Calculated properties

DFT (PBEsol) run on Si-III, +1% biaxial strain in the (110) plane finished: volume = 18.3 Å³ per atom [experiment: unstrained Si (Ia-3): volume 18.26 Å³/atom (diffraction)]
r²SCAN+rVV10 run on MoNi3 (No. 194) finished: volume = 11.5 Å³ per atom [experiment: MoNi3 (Pmmn): volume 11.90 Å³/atom (diffraction)]
MS-B86bl run on beta-WB (Cmcm) finished: volume = 10.3 Å³ per atom [experiment: WB (I41/amd): volume 10.27 Å³/atom (diffraction)]
PET-OMat-S (machine-learned potential) run on Rh3PdGa2 (P-3m1) finished: volume = 14.4 Å³ per atom
rVV10 run on Sb4Se3 (R-3m), at 2 GPa finished: volume = 28.3 Å³ per atom
N12 run on CuNiO2 (No. 12), +0.5% biaxial strain in the (001) plane finished: volume = 9.3 Å³ per atom
SevenNet-0 (machine-learned potential) run on ThNCl (No. 166) finished: volume = 24.2 Å³ per atom
PET-OMat-S (machine-learned potential) run on AgLaRu2Ge2 (No. 99) finished: volume = 19.6 Å³ per atom
DFT-LDA run on CaMg2NBi (No. 123) finished: volume = 18.3 Å³ per atom
HSE06 hybrid DFT run on InGa2P3 (No. 119), at 8 GPa finished: volume = 20.2 Å³ per atom
rVV10 run on ordered W0.75Mo0.25S0.5Se1.5 (No. 156), +0.75% biaxial strain in the (0001) plane finished: volume = 20.9 Å³ per atom
PET-OMAD-S (machine-learned potential) run on ScPtBi (F-43m) finished: volume = 22.3 Å³ per atom
HSE06 hybrid DFT run on Zn2SO (No. 26) finished: volume = 15.5 Å³ per atom
BEEF-vdW run on Mg7In (No. 187) finished: volume = 23.1 Å³ per atom
r2SCAN meta-GGA run on ordered ZnS0.75Te0.25 (No. 156) finished: volume = 21.7 Å³ per atom
vdW-DF2 run on Lu2Sn2O7 (No. 227) finished: volume = 13.5 Å³ per atom
HISS run on TaW2Mo (No. 71), at 4 GPa finished: volume = 15.9 Å³ per atom
AM05 run on LaAuGa2 (No. 166), +3% biaxial strain in the (0001) plane finished: volume = 21.9 Å³ per atom
PET-OMAD-S+D3(BJ) (machine-learned potential) run on CsMgAgS2 (No. 67), -1.5% biaxial strain in the (010) plane finished: volume = 24.1 Å³ per atom
r2SCAN meta-GGA run on Co2IrAl3 (No. 123) finished: volume = 12.1 Å³ per atom
Stillinger-Weber (force field) run on ordered Cd0.625Hg0.375S (No. 156), -1% biaxial strain in the (0001) plane finished: volume = 24.6 Å³ per atom
PET-MAD-S 1.6 (machine-learned potential) run on Ti2CN (Pmmn) finished: volume = 9.9 Å³ per atom
r2SCAN meta-GGA run on Sc2GeS (No. 166) finished: volume = 19.5 Å³ per atom
optB86b-vdW run on SrMn2Bi2 (No. 139), at 0.5 GPa finished: volume = 26.1 Å³ per atom